DFT results

Task: estimate the DFT (r2SCAN) result for Sr2N in P-3m1.
Answer: volume per atom 29.8 Å³ per atom

Task: estimate the r²SCAN+rVV10 result for Cs2NaAlSb2 in Ibam.
Answer: heat of formation -0.65 eV/atom

Q: What does DFT (PBE) give for YCdIn₂ in P4/mmm, no. 123?
A: The heat of formation is -0.42 eV/atom.

Task: estimate the DFT (r2SCAN) result for Mg₆SbPN₂ in I4/mmm, no. 139.
Answer: heat of formation -0.81 eV/atom

Task: estimate the TASK result for tetragonal zircon BiVO4 in I41/amd.
Answer: calculated Eg 3.18 eV

Q: What does DFT (PBEsol) give for Na₂PtP in Cmcm, no. 63?
A: The magnetization M is 0.00 Bohr magnetons per atom.

Q: What does DFT (PBEsol) give for Zr₃Sb in I4̄, no. 82?
A: The minimum plasma energy ħω_p over all directions is 1.27 eV, the ħω_p (largest principal component) is 1.42 eV, the root-mean-square Fermi speed ⟨v_F²⟩^(1/2) is 1.42 10⁵ m/s, the resistivity–MFP product is 43.7 10⁻¹⁶ Ω m², the resistivity–mean free path product along the most favorable axis is 39.5 10⁻¹⁶ Ω m² and the ρ × λ (worst-case axis) is 46.1 10⁻¹⁶ Ω m².

Q: What does DFT (PBEsol) give for Na₂CO₃ in Cc, no. 9 (remark: without LO-TO splitting)?
A: The highest optical phonon frequency at Γ is 1433 cm^-1.
As measured, Na2CO3 (C2/m) has a highest zone-centre phonon of 1425 cm⁻¹ (film, 80 K, infrared absorption).